Simulation summary

In the lab, MgTe (P63mc) shows a volume of 33.00 Å³/atom (diffraction). HSE06+D3 gives orthorhombic MgTe (Cmcm) a volume per atom of 33.8 Å³ per atom.
Experiment gives Ga2Se3 (Cc) a volume of 24.56 Å³/atom (diffraction). r2SCAN+rVV10 gives beta-Ga2Se3 (Cc) a volume per atom of 24.6 Å³ per atom.
r2SCAN gives monoclinic AlScHgSiO6 (C2) a volume per atom of 12.1 Å³ per atom.
r2SCAN predicts that LiLa2NiO6 (R-3) has a volume per atom of 11.1 Å³ per atom.
r2SCANh predicts that Ga26BiAs27 (F-43m) has a volume per atom of 23.1 Å³ per atom.
r2SCAN predicts that trigonal Ti4SiB7 (P-3m1) has a volume per atom of 9.4 Å³ per atom.
r2SCAN+rVV10 predicts that orthorhombic CuSr2H5 (Ama2) has a volume per atom of 13.5 Å³ per atom.
PBEsol gives LiCo2Ni6Ga9As2 (P2/m) a volume per atom of 13.4 Å³ per atom.
r2SCAN+rVV10 predicts that monoclinic MgCuAgSiTe3Se (Pc) has a volume per atom of 27.4 Å³ per atom.
r2SCAN+U predicts that Y2MgNiO6 (P21/c) has a volume per atom of 10.7 Å³ per atom.
r2SCAN predicts that rhombohedral Ir2Ti3C2 (R-3m) has a volume per atom of 12.2 Å³ per atom.
HSE06 gives La2Mn2O3Se2 (I4/mmm) a volume per atom of 18.1 Å³ per atom.
SCAN gives monoclinic Al27BeC20As (Cm) a volume per atom of 11.6 Å³ per atom.
r2SCAN+rVV10 gives rhombohedral Na2HfB2O6 (R-3) a volume per atom of 10.9 Å³ per atom.
r2SCAN0 gives monoclinic VCa16Cs15I16Br32 (Cm) a volume per atom of 39.3 Å³ per atom.
r2SCAN+U+rVV10 gives tetragonal VBO4 (I-4) a volume per atom of 13.2 Å³ per atom.
r2SCAN gives trigonal Ni2PaLaSi2 (P-3m1) a volume per atom of 19.1 Å³ per atom.
r2SCAN+U predicts that orthorhombic W8Cu8AgBa15O48 (Pmm2) has a volume per atom of 13.5 Å³ per atom.
r2SCAN predicts that cubic Pd3La2O9 (I23) has a volume per atom of 13.3 Å³ per atom.
r2SCAN+rVV10 gives orthorhombic RhTeBr (Pmmn) a volume per atom of 25.2 Å³ per atom.
r2SCAN gives tetragonal BePb2Si2O7 (P42/mnm) a volume per atom of 13.0 Å³ per atom.
r2SCAN predicts that monoclinic Ga3F8 (C2/c) has a volume per atom of 12.0 Å³ per atom.
r2SCAN+rVV10 predicts that orthorhombic AlSi2C2N (Cmc21) has a volume per atom of 10.4 Å³ per atom.
r2SCAN predicts that orthorhombic Ni2BaB2 (Cmcm) has a volume per atom of 16.1 Å³ per atom.
r2SCAN+rVV10 predicts that Na2AsSe2S (C2/m) has a volume per atom of 25.5 Å³ per atom.
In the lab, Ag (P63/mmc) shows a volume of 17.81 Å³/atom (diffraction). r2SCAN gives hcp Ag (P63/mmc) a volume per atom of 17.3 Å³ per atom.
Experimentally, CrPO4 (Imma) has a volume of 11.74 Å³/atom (diffraction). r2SCAN gives CrPO4 (Pnma) a volume per atom of 10.5 Å³ per atom.
r2SCAN predicts that monoclinic PtNi9 (P2/m) has a volume per atom of 11.1 Å³ per atom.
r2SCAN+D3 gives BiSc4IrSb4I30 (P1) a volume per atom of 40.1 Å³ per atom.
r2SCAN+U+rVV10 predicts that trigonal Cr4Si2O9F2 (P321) has a volume per atom of 11.0 Å³ per atom.
r2SCAN gives trigonal AuTi2B3 (P-3m1) a volume per atom of 10.8 Å³ per atom.
r2SCAN predicts that tetragonal ScKTe2 (I4/mcm) has a volume per atom of 35.8 Å³ per atom.